Simulation summary

GGA-PBEsol run on orthorhombic Ge1 Rb2 Zn1 (010) surface [#63], 11.8-Å-thick slab finished: work function φ = 2.47 eV
optB88-vdW run on Ta [Im-3m] finished: VRH Poisson's ratio = 0.368, polycrystalline longitudinal elastic wave velocity vl = 4.068 km/s, polycrystalline transverse sound velocity = 1.861 km/s, θD^el = 237.4 K [expt.: Poisson's ratio 0.35 (annealed), longitudinal speed of sound 4.16 km/s (polycrystal), transverse speed of sound 2.066 km/s (cubic, 0 K), Debye temperature 245 K (bcc, calorimetric, approximate)]
r²SCAN run on tetragonal Co4 Cu1 Ti5 (110) surface [#123], 6.2-Å-thick slab (remark: doubtful) finished: work function φ = 4.14 eV
LDA run on rock-salt tin selenide [#225], Mo_Sn defect, 1-in-16 replacement (remark: doubtful) finished: substitution energy = 2.37 eV
r²SCAN run on hexagonal Te2 V1 Zr6 [#189] finished: density of electronic states g(E) within roughly 0.4 eV on either side of the Fermi level = 0.832 states/eV per atom
SOGGA run on LaPd6Te2 [Cm], neutral Pd vacancy (next to 4 La and 8 Pd), 36-atom cell, from the pure elements (remark: doubtful: it includes the strain energy of another functional's geometry) finished: formation energy E_f = 1.51 eV
PET-MAD-S 1.6 (machine-learned potential) run on orthorhombic Br3 Cs3 Cu1 Fr1 [#38] finished: polycrystalline transverse sound velocity = 1.153 km/s, θD^el = 104.2 K
GGA-PBEsol run on cubic Ba2 Fe1 La1 O6 [#225], v_O⁰ defect, 30-atom supercell, elemental reference states (remark: not the ground state) finished: formation energy E_f = 2.11 eV